Computed values

cubic YReNi4 in No. 216
functional: DFT (PBEsol)
electronic density of states near the Fermi level (within about 0.2 eV): 1.250 states/eV per atom
degree of spin polarisation around E_F: -0.75 %
largest local magnetic moment (spin contribution): 1.358 μ_B

cubic TaNi in No. 221
functional: HSE06 hybrid DFT
cell volume per atom: 14 Å³ per atom

orthorhombic Al2TaNbO8 in No. 30, at 12 GPa
functional: PBE0@PBE
calculated min. direct gap: 5.839 eV

Bi3SbSeTe5 in Pm, +1% biaxial strain in the (001) plane, other dimensions held
functional: HSEsol
calculated min. direct gap: 0.525 eV

CuAuSn in I4/mmm, +3% biaxial strain in the (001) plane
functional: DFT-LDA
electronic density of states near the Fermi level (within about 0.2 eV): 0.315 states/eV per atom
half-trace of the in-plane stress tensor (compression negative): 3.029 GPa

hexagonal CaMg6Pr in No. 187
functional: PBEsol+SOC
electronic density of states near the Fermi level (within about 0.2 eV): 1.724 states/eV per atom
largest local magnetic moment (spin contribution): 2.100 μ_B
max. abs. orbital moment on a single atom: 2.656 μ_B

K2TeBrCl5 in I4mm, +2.4% uniaxial strain along [100]
functional: DFT (PBEsol)
strain energy: 0.434 meV/atom
tension-positive uniaxial stress: 0.373 GPa

Mg3Al2S6 in R3
functional: PET-OMAD-S (machine-learned potential)
minimum optical phonon frequency ω_min at the Γ point (imaginary modes negative): 77.88 1/cm

orthorhombic Al5Sb3Se3 in No. 25
functional: r2SCAN+D4
hole effective mass m_h* harmonically averaged over directions: 0.285 m_0

tetragonal Mn3P in No. 82, +0.8% uniaxial strain along [001]
functional: DFT (PBEsol)
calculated bandgap energy: 0.0 eV
experiment: unstrained Mn3P (I-4): band gap 0 eV (a metal, no gap)

Mg3Cu2In2 in R-3m
functional: HSE06 hybrid DFT
incompressibility: 56 GPa

cubic GeC2As4 in No. 224
functional: DFT (PBEsol)
electronic density of states near the Fermi level (within about 0.4 eV): 0.842 states/eV per atom